compound & symmetry & case & observed & functional & remark & result \\
\hline
YCoO3 & P21/m & - & - & r2SCAN+U & - & shear modulus G 69 GPa; Young modulus 182 GPa \\
CsSc3Th2Se6 & R-3m & - & - & r2SCAN & - & E_f -1.77 eV/atom \\
NiRhO3 & R3c & - & - & r2SCAN & - & average volume per atom 9.8 Å³/atom \\
zircon-type hafnium silicate & - & - & volume 10.73 Å³/atom (diffraction) & HSE06 & - & average volume per atom 10.8 Å³/atom \\
Mn2P & Pnma & (112) surface & - & r2SCAN & - & work function Φ 4.05 eV \\
TcIrAl3 intermetallic & #107 & (001) surface plane & - & RPBE & - & energy of adsorption of CO (GGA-RPBE) -1.37 eV \\
CuSe2O7 & C2/c & (010) surface & - & r2SCAN+U+rVV10 & - & specific surface energy 0.28 J/m2 \\
Al4As2SiTe & #82 & (110) surface plane & - & r2SCAN & on (110), with the saddle 1.08 eV below the gas & r²SCAN barrier height Eb for dissociative chemisorption of gaseous NH3 0.00 eV \\
strontium palladium tin oxide (Sr12PdSn5O24) & #2 & - & - & r2SCANh & - & magnetization M 0.00 μB/atom \\
O2SSeZr2 & #129 & Y_Zr & - & the study of a defect (r2SCAN+rVV10, against HSE06's band edges) & - & defect formation energy at mid-gap under the most favorable growth conditions 0.49 eV \\
Ge30MgTcTe32 & #8 & - & - & r2SCAN+rVV10 & - & crystallographic density Dx 6.15 g/cm³; cohesive energy of the solid 3.33 eV/atom; total density of states (TDOS) at EF 0.00 per eV per atom \\
Cs2GaSSe4Ta & #5 & - & - & DD-r2SCANH with spin-orbit coupling & - & Eg^dir − Eg (DD-r2SCANH) 0.00 eV \\